Computed values

cinnabar-type HgO was studied in r²SCAN+rVV10, where its formation energy equals -0.4 eV/atom. Measurements on HgO (P3121) find a formation enthalpy of -89.54 kJ/mol (red hexagonal). Ta3B4C [P63/mmc] was studied in r2SCAN, where its formation energy equals -0.7 eV/atom. LaSc2O4 [Cmcm, orthorhombic] was studied in PBE, where its formation energy equals -3.3 eV/atom. ScPd [Pm-3m, cubic] was studied in PBE, where its formation energy equals -0.9 eV/atom. Measurements on it find a formation enthalpy of -179 kJ/mol, or -0.926 eV/atom. Within r2SCAN, ordered CoIn0.2Ga0.8 [P4/mmm, tetragonal] is found to have a formation energy of -0.1 eV/atom. Sr2GaAsO6 [Fm-3m, cubic] was studied in r2SCAN, where its formation energy equals -2.4 eV/atom. Within PBE, Ca2Pd2Zn [Immm, orthorhombic] is found to have a formation energy of -0.7 eV/atom. ordered SnSe0.5S0.5 [Pmn21, orthorhombic] was studied in r²SCAN+rVV10, where its formation energy equals -0.5 eV/atom. Within PBEsol, Li4PbO4 [Cmcm, orthorhombic] is found to have a formation energy of -1.6 eV/atom. Within PBE, CeHSe [P63/mmc] is found to have a formation energy of -1.4 eV/atom. Within r²SCAN+U, cubic RbMnCl3 is found to have a formation energy of -1.9 eV/atom. In experiments on RbMnCl3 (hexagonal, hexagonal BaTiO3 type, P63/mmc), the formation enthalpy is -224.7 kcal/mol (298 K, solution calorimetry). Within PBE, La2Co2I [P63/mmc] is found to have a formation energy of -0.6 eV/atom.